Zr6Tc5Pt [#71] by Eliashberg theory (on r²SCAN's linear response, with PBEsol's spin-orbit correction) → γ (r2SCAN, with SOC correction if any) 22.60 mJ/(mol K²), superconducting transition temperature from anisotropic Eliashberg theory in r2SCAN, including any correction for spin-orbit coupling 0.0 K, electron-phonon coupling parameter λel-ph 0.31, Tc (isotropic Migdal–Eliashberg) 0.0 K, λ × mean-squared phonon energy from r2SCAN (SOC correction included, if any) 135 meV², r2SCAN logarithmically averaged phonon energy ħω_log, with the spin-orbit coupling correction if any 19.4 meV
dilead chromate oxide (Pb2CrO5) [#12] by hybrid DFT (HSE06) → calculated VBM–CBM gap 2.65 eV; vs experiment: Pb2CrO5 (C2/m): band gap = 2.2 eV (film, spectral photoconductivity)
LuRu6P4 [#187] by G₀W₀@r²SCAN → G0W0 quasiparticle lifetime of electrons 2 eV above the Fermi level 7.8 fs, G0W0 electron inelastic scattering length at 2 eV 1.3 nm, G0W0 electron inelastic scattering length at 5 eV 0.9 nm, quasihole lifetime at 2 eV from one-shot GW 4.1 fs, hole IMFP at 2 eV (G0W0) 0.7 nm
Ti3InB [#221] by DFT (r2SCAN) → crystallographic density Dx 5.54 g/cm³, energy above the convex hull of competing phases 21 meV/atom, crystal binding energy relative to isolated atoms 5.00 eV per atom, electronic DOS g(EF) 0.29 per eV per atom
Ga2GeO4 [#40] by HSE06, on the structure from r²SCAN → ion-clamped dielectric constant from the HSE06 hybrid functional 3.39
Nb8Os [I4/mmm], (301) surface by DFT (r2SCAN) → work function Φ 4.48 eV
σ-Nb2Al by DFT (r2SCAN) → modulus of elasticity in shear 90 GPa, elastic modulus 229 GPa
Cu2SiSe3 [#9], temperature: 300, mass of: Cu, mass: 6.9 by Boltzmann equation in r²SCAN+rVV10, with Cu's mass set to 6.9 → 4-phonon to total scattering rate ratio τ_4ph⁻¹/τ_tot⁻¹ for heat-carrying modes with one element's mass rescaled (phonon BTE, r2SCAN, 300 K) 16.9 %, mean free path above which phonons carry half of the heat at 300 K (Boltzmann transport equation, r²SCAN, altered mass for one element) 121.5 nm, r2SCAN phonon thermal conductivity in the a direction at 300 K from Boltzmann transport theory with one element's mass artificially altered 11.48 W/(m K), phonon thermal conductivity along the b axis at T = 300 K from r²SCAN Boltzmann transport calculations with the mass of one atomic species modified 10.82 W/(m K), c-axis lattice thermal conductivity at 300 K from the Boltzmann transport equation in r2SCAN with the atomic mass of one element altered 10.71 W/(m K)